Computed values

The (11-20) surface of CdZnTe2 (space group P3m1) (6.6 Å film) was studied in DFT (LDA), where its ionization potential equals 5.68 eV.
An atomically thin sheet of BiAlS3 (space group P3m1, #156) (layer count 1) was studied in DFT (LDA) (remark: doubtful), where its ionization potential equals 5.04 eV.
Within DFT-HSE06, an atomically thin sheet of cadmium dichloride (space group R-3m, #166) (3-layer-thick film) is found to have an ionization potential of 8.88 eV.
a titanium orthosilicate(001) slab (space group P2/c, #13) (4.5 Å thin film) was studied in DFT-PBEsol, where its ionization potential equals 5.90 eV.
Within HSE06@PBE, the (0001) surface of corundum-type In2O3 (space group R-3c) (7.3 Å film) is found to have an ionization potential of 7.90 eV. Experiment gives In2O3 (Ia-3) an ionisation energy of 8.15 eV.
Within DFT (LDA), an atomically thin sheet of indium(II) sulfide (space group P63/mmc, #194) (layer count 1) is found to have an ionization potential of 6.41 eV.
The (11-20) surface of wurtzite GaP (space group P63mc) (5.8 Å film) was studied in WC, where its ionization potential equals 5.66 eV. Experiment gives GaP (F-43m) an ionisation energy of 5.86 eV.
a Si5C3(010) slab (space group Cm, #8) (6.4 Å thin film) was studied in DFT-r2SCAN, where its ionization potential equals 4.91 eV.
Within DFT (LDA), an atomically thin sheet of MnSb2F12 (space group P-1, #2) (2-layer-thick film) is found to have an ionization potential of 8.46 eV.
Within DFT (LDA), a LiAgF2(110) slab (space group Pmn21, #31) (8.5 Å thin film) is found to have an ionization potential of 6.81 eV.
a NaTaN2(11-20) slab (space group R-3m, #166) (7.8 Å thin film) was studied in DFT-r2SCAN, where its ionization potential equals 3.80 eV.
an ordered CdS0.2Te0.8(11-20) slab (space group R3m, #160) (4.6 Å thin film) was studied in DFT-PBE, where its ionization potential equals 5.51 eV.
Within MS2, an ordered Ge0.75Si0.25(11-20) slab (space group P3m1, #156) (hydrogen-terminated film, 5.9 Å thick) is found to have an ionization potential of 5.28 eV.
Within DFT-PBE, an orthorhombic sodium fluoborate(001) slab (6.9 Å thin film) is found to have an ionization potential of 9.23 eV.
Within DFT-PBEsol, an ordered In0.5Ga0.5N(010) slab (space group Cm, #8) (10.1 Å thin film) is found to have an ionization potential of 5.54 eV.
The (11-20) surface of Ga2Al3As5 (space group Cm) (8.0 Å film) was studied in SCAN, where its ionization potential equals 5.44 eV.
An atomically thin sheet of rhombohedral antimony(III) selenide (layer count 1) was studied in PBE+D3(BJ), where its ionization potential equals 5.39 eV. Experimentally, Sb2Se3 (orthorhombic, Pbnm setting, Pnma) has an ionisation energy of 5.13 eV ((100) face, XPS valence band edge and secondary electron cut-off).
Within DFT-r2SCAN, a CdZnSeTe(11-20) slab (space group R3m, #160) (8.6 Å thin film) is found to have an ionization potential of 5.74 eV.
The (010) surface of CoP2 (space group P21/c) (11.1 Å film) was studied in DFT-PBE, where its ionization potential equals 5.14 eV.
A sheet of Zn2GeP2Cl2 (space group C2) (1 layer) was studied in PBEsol+D3(BJ) (remark: doubtful), where its ionization potential equals 4.94 eV.
Within DFT-r2SCAN, a B2 muriate of potash(110) slab (space group Pm-3m, #221) (13.2 Å thin film) is found to have an ionization potential of 5.84 eV. In experiments on KCl (Fm-3m), the ionisation energy is 8.72 eV (photoelectric threshold).
Within DFT-r2SCAN, the (010) surface of Mg2Zn4S3Te3 (space group Cm) (12.4 Å film) is found to have an ionization potential of 5.72 eV.
The (111) surface of fluorite-type SrCl2 (space group Fm-3m) (4.0 Å film) was studied in DFT-PBEsol, where its ionization potential equals 7.21 eV.
Within DFT-PBEsol, an Y2Sc2InN5(110) slab (space group I4mm, #107) (7.0 Å thin film) is found to have an ionization potential of 3.50 eV.
The (010) surface of BiSbSeTe2 (space group Cm) (8.5 Å film) was studied in WC, where its ionization potential equals 4.85 eV.
Within LAK, an orthorhombic magnesium silicon nitride(010) slab (space group Pna21, #33) (16.2 Å thin film) is found to have an ionization potential of 5.71 eV.
an ilmenite-type zinc tin trioxide(0001) slab (space group R-3, #148) (4.8 Å thin film) was studied in WC, where its ionization potential equals 6.59 eV.
an InAlGa2P4(010) slab (space group Cm, #8) (7.9 Å thin film) was studied in PBE+D3(BJ), where its ionization potential equals 5.56 eV.
Within vdW-DF-cx, an aluminum orthophosphate(001) slab (space group P21, #4) (13.5 Å thin film) is found to have an ionization potential of 7.90 eV.
Within DFT-PBE, an atomically thin sheet of boron nitride (+1.6% in-plane biaxial strain) is found to have an ionization potential of 5.87 eV.
Within PBE+D3(BJ), a zinc-blende aluminium antimonide(110) slab (13.1 Å thin film) is found to have an ionization potential of 4.66 eV. Experimentally, it has an ionisation energy of 5.22 eV ((110) face).
an ordered ZnSe0.5Te0.5(11-20) slab (space group R3m, #160) (4.2 Å thin film) was studied in HSE06@PBE, where its ionization potential equals 6.23 eV.